Computed values

According to GFN1-xTB (tight binding), In4NPAs2 [P-42m] (at 1 gigapascals) has a volume of 24.0 Å³ per atom. According to PET-OMat-S (machine-learned potential), Na5LiTe6 [P-62m] has a volume of 32.3 Å³ per atom. At the MACE-MPA-0 (machine-learned potential) level, CrWN2 [Pmm2] (under uniaxial strain of -1% in the [010] direction) shows a volume of 9.0 Å³ per atom. At the DFT (PBE) level, Fe5TiO8 [R-3m] (remark: not the ground state) shows a volume of 11.1 Å³ per atom. According to DFT (LDA), h-MgO has a volume of 10.7 Å³ per atom. In experiments on MgO (Fm-3m), the volume is 9.35 Å³/atom (300 K, diffraction). At the DFT (PBE) level, NbSi6C7 [R3m] (biaxially strained by +2% in the (0001) plane) shows a volume of 11.4 Å³ per atom. According to EAM (force field), NiCu4 [C2/m] (biaxially strained by -3% in the (001) plane) has a volume of 11.4 Å³ per atom. According to SevenNet-l3i5 (machine-learned potential), Zr2Co2In [P4/mbm] (+3% uniaxial strain along [100]) has a volume of 17.4 Å³ per atom. According to DFT (PBE), WMoO6 [P4/mmm] (at 2.5 gigapascals) has a volume of 13.7 Å³ per atom. According to MACE-MPA-0 (machine-learned potential), AuZn2Ga2 [Ccc2] (-1% biaxial strain in the (010) plane) (remark: doubtful: it relaxed to a cell whose proportions differ from the given one's by over 8%) has a volume of 18.1 Å³ per atom. According to rev-vdW-DF2, MoO3 [Cmcm] (biaxially strained by -2.4% in the (010) plane) has a volume of 12.6 Å³ per atom. Measurements on unstrained MoO3 (Pnma) find a volume of 12.69 Å³/atom (diffraction). According to Tersoff (force field), GeSi7 [Amm2] (at 6 gigapascals) has a volume of 19.2 Å³ per atom. At the vdW-DF-C09 level, GeSiO4 [Cmmm] (under uniaxial strain of +0.5% in the [100] direction) shows a volume of 8.8 Å³ per atom. At the PBE+D3(BJ) level, CdI2-type MgBr2 [P-3m1] (+0.5% biaxial strain in the (0001) plane) shows a volume of 26.5 Å³ per atom. According to DFT (PBE), Ni4GeSi [P-6m2] (at 5 gigapascals) has a volume of 11.3 Å³ per atom. At the PET-OMat-S+D3(BJ) (machine-learned potential) level, Ge3Hf3N8 [P-6] shows a volume of 14.7 Å³ per atom. At the MACE-MPA-0 (machine-learned potential) level, In3GaN4 [P-43m] shows a volume of 14.9 Å³ per atom. According to DFT (PBE), Co4Al3Si [R3] has a volume of 11.9 Å³ per atom. At the DFT (PBE) level, Hf2ZrTiO8 [Pmm2] shows a volume of 13.6 Å³ per atom. At the PET-MAD-S 1.6 (machine-learned potential) level, Ga3As2Sb [I-4m2] shows a volume of 24.8 Å³ per atom. At the DFT (r2SCAN) level, LiBiF6 [R-3] shows a volume of 12.6 Å³ per atom. In experiments on LiBiF6 (R-3), the volume is 13.55 Å³/atom (diffraction). At the PW91 level, TaWGeSi3 [Amm2] shows a volume of 14.7 Å³ per atom. At the DFT (PBEsol) level, Al4PSb3 [Cmmm] shows a volume of 20.0 Å³ per atom. At the PET-OMat-S (machine-learned potential) level, ReW2O9 [P-3m1] (under uniaxial strain of -1% in the [11-20] direction) shows a volume of 14.1 Å³ per atom.